Simulation summary

[PET-OMAD-S (machine-learned potential)] Ag3PO4 (No. 164), [11-20] axis strained by +1%, remaining dimensions unchanged (remark: without LO-TO splitting): ω_max(Γ) = 964 cm^-1
[HSE] CuPN2 (I-42d), +2.25% uniaxial strain along [110], other dimensions held: calculated band gap = 3.33 eV
[r2SCAN+D4] Si2CN4 (Aea2), -1% biaxial strain in the (001) plane: static relative permittivity = 6.4
[GGA-PBEsol] BaPdO3 (No. 186): ΔHf = -1.56 eV atom⁻¹
[r²SCAN] La6IrO12 (No. 148): magnetic moment = 0.16 μB/atom
[CHGNet 0.3.0 (machine-learned potential)] Ti4Ni4In2BiSb (No. 82), biaxially strained by -0.5% in the (001) plane: lowest q = 0 optical phonon frequency ν_opt (minus sign if imaginary) = 50.20 cm^-1
[PET-OMat-S (machine-learned potential)] MgPt2Al (No. 139): lowest q = 0 optical phonon frequency ν_opt (minus sign if imaginary) = 65.59 cm^-1
[rVV10] Ga2S5 (No. 12): ΔHf = -0.47 eV atom⁻¹
[GGA-PBEsol] Hf3TiN4 (Pmmm): electronic density of states near the Fermi level (within about 0.2 eV) = 0.345 states/eV per atom
[GGA-PBEsol] Hf2Pt2AlSb (I-42d): K0 = 152 GPa
[DFT-LDA] SrIrGe2 (No. 166), cell parameters taken from SrNiGe2: electronic density of states near the Fermi level (within about 0.2 eV) = 0.474 states/eV per atom, ⟨vF⟩ = 4.756 10⁵ m/s
[Stillinger-Weber (force field)] sphalerite-type CdTe, sheared by +4.5% between the [001] and [110] axes (remark: without LO-TO splitting): ω_max(Γ) = 170 cm^-1 [expt.: unstrained CdTe (F-43m): highest zone-centre phonon 141 cm⁻¹ (Raman scattering)]
[rev-vdW-DF2] VPd2 (No. 71), -2.4% uniaxial deformation along [001]: lowest q = 0 optical phonon frequency ν_opt (minus sign if imaginary) = 134.7 cm^-1
[BEEF-vdW] HfSn2S5Se (No. 156) (remark: doubtful: it relaxed to a cell whose proportions differ from the given one's by over 8%): hole effective mass mh* harmonically averaged over directions = 0.335 m₀
[GGA-PBEsol] CaZrIr (P4/nmm) (remark: without LO-TO splitting): ω_max(Γ) = 225 cm^-1
[GGA-PBEsol] Co2WAl (No. 123): average volume per atom = 11.9 Å3/atom